DFT results

Task: estimate the PBE result for alpha-Sr2VO4 (I4/mmm).
Answer: D_calc 5.17 g/cm3, decomposition energy (negative if stable) 6 meV atom⁻¹, cohesive energy 5.77 eV per atom and N(EF) 0.32 per eV per atom

Q: What does r2SCAN+U give for K2Tl2Ni3Cl10 (C2/m)?
A: The maximum local moment m_max is 1.67 μ_B, the magnetisation μ0M is 0.00 T and the energy of the lowest non-ferromagnetic order relative to the ferromagnetic state is -33 meV per magnetic atom.

Q: What does r2SCAN with spin-orbit coupling give for LiScZr2Se6 (P-31m)?
A: The ΔE_valley (VBM, r2SCAN) is 0.000 meV.

Q: What does r2SCAN+rVV10 give for Y3BiO4Br4 (P4mm)?
A: The total magnetic moment per atom is 0.00 Bohr magnetons per atom.

Task: estimate the r²SCAN result for RbCuS (P42/m) (remark: the crystal is unstable).
Answer: decomposition energy for release of solid S 0.39 eV per S atom

Task: estimate the r2SCAN+rVV10 result for BiCuMo2O8 (I-4).
Answer: heat of formation -1.77 eV per atom

Task: estimate the HSE06 result for PbCl2-type strontium fluoride.
Answer: V/N 14.9 A^3/atom
As measured, SrF2 (Fm-3m) has a volume of 16.26 Å³/atom (diffraction).

Task: estimate the r²SCAN result for delafossite silver gallium oxide (R-3m).
Answer: total magnetic moment per atom 0.00 Bohr magnetons per atom

Q: What does r²SCAN give for LiCu2P (Cmcm)?
A: The V/N is 13.8 A^3/atom.

Task: estimate the r²SCAN result for Fe2WTe4 (I-42m).
Answer: maximum spin polarization of the current over all directions 0.0 %, max. AM spin splitting 0.00 eV, mean altermagnetic spin-splitting energy ⟨ΔE⟩ 0.000 eV and energy of the lowest non-altermagnetic order relative to the lowest altermagnetic order -11.0 meV per magnetic atom

Q: What does r2SCAN+rVV10 give for CoMnS2 (Pmc21)?
A: The decomposition energy (negative if stable) is 26 meV atom⁻¹.

Task: estimate the PBE result for ZnHfF6 (P-31c).
Answer: heat of formation -3.20 eV per atom

Task: estimate the r²SCAN result for ZrCuSiP (P4/nmm).
Answer: D_calc 5.83 g/cm3, decomposition energy (negative if stable) 17 meV atom⁻¹, cohesive energy 5.20 eV per atom and N(EF) 0.14 per eV per atom

Task: estimate the r2SCAN+rVV10 result for tin selenide (R3m).
Answer: calculated Eg 0.17 eV
When SnSe (orthorhombic distorted rock salt) is measured, the band gap is 0.9 eV (300 K, indirect).

Q: What does r2SCAN+rVV10 give for alpha-cesium antimony chloride (P-3m1)?
A: The heat of formation is -1.72 eV per atom.

Task: estimate the PBE+U result for Cd2Mn3O8 (C2/m).
Answer: total magnetic moment per atom 0.69 Bohr magnetons per atom

Q: What does r²SCAN give for CsMnFeN2 (I-4m2)?
A: The V/N is 16.4 A^3/atom.

Task: estimate the r2SCAN+rVV10 result for ordered Ta0.5Nb0.5S2 (P-6m2).
Answer: V/N 19.5 A^3/atom

Task: estimate the PBE result for MoOsAl2 (P4mm).
Answer: D_calc 9.70 g/cm3, decomposition energy (negative if stable) 114 meV atom⁻¹, cohesive energy 5.70 eV per atom and N(EF) 0.18 per eV per atom

Q: What does r²SCAN give for La3AgCd3Sn2 (P-62m)?
A: The heat of formation is -0.64 eV per atom.

Q: What does HSE06 give for lead fluoride (I-42m)?
A: The calculated smallest valence-to-conduction band separation at the same k-point is 5.28 eV.
As measured, PbF2 (CaF2 type, Fm-3m) has a band gap of 5.0 eV (approximate).

Task: estimate the r2SCAN+U result for SrMgMn2O6 (Pmn21).
Answer: V/N 10.2 A^3/atom

Q: What does r2SCAN+rVV10 give for ScCrN2 (C2/m)?
A: The D_calc is 5.19 g/cm3, the decomposition energy (negative if stable) is 30 meV atom⁻¹ and the cohesive energy is 5.97 eV per atom.

Task: estimate the PBE+U result for Fe2SiO4F (C2/c).
Answer: energy of the lowest non-altermagnetic order relative to the lowest altermagnetic order 24.5 meV per magnetic atom, mean altermagnetic spin-splitting energy ⟨ΔE⟩ 0.146 eV and max. AM spin splitting 0.59 eV

Q: What does r²SCAN give for LiNi3Fe2O8 (R-3m)?
A: The total magnetic moment per atom is 0.00 Bohr magnetons per atom.

Task: estimate the r²SCAN result for MgRhIn (Pmmm).
Answer: V/N 20.2 A^3/atom

Task: estimate the r²SCAN result for TiMn6Ir6 (Cmmm).
Answer: heat of formation -0.49 eV per atom

Task: estimate the r²SCAN result for HfV6Sn2Ge4 (P6/mmm).
Answer: V/N 16.1 A^3/atom

Task: estimate the r²SCAN result for NaGdIn2Br6 (C2).
Answer: heat of formation -1.50 eV per atom

Task: estimate the a fit to the RPA's screening (on r2SCAN's bands) result for Sr3(CN2)NCl (P3m1).
Answer: range-separation parameter of the model dielectric function 1.26 Å⁻¹

Task: estimate the PBE result for Li3YSc2Si3 (Amm2).
Answer: heat of formation -0.59 eV per atom

Q: What does HSE06 give for Cd2Al6Se2S9 (P1)?
A: The calculated Eg is 3.60 eV.